monoclinic Al4GaInN6 (Cm); DFT (PBEsol); average of the 4 shortest interatomic distances from the In site: 2.103 Å
orthorhombic CuInSSe (I2$_{1}$2$_{1}$2$_{1}$); MS2 (remark: doubtful: the gap is so narrow that the bands may be crossed or inverted); calculated direct gap E$_{g}$,dir: 0.122 eV [experiment: CuInSSe (alloy, I-42d): band gap 1.2 eV]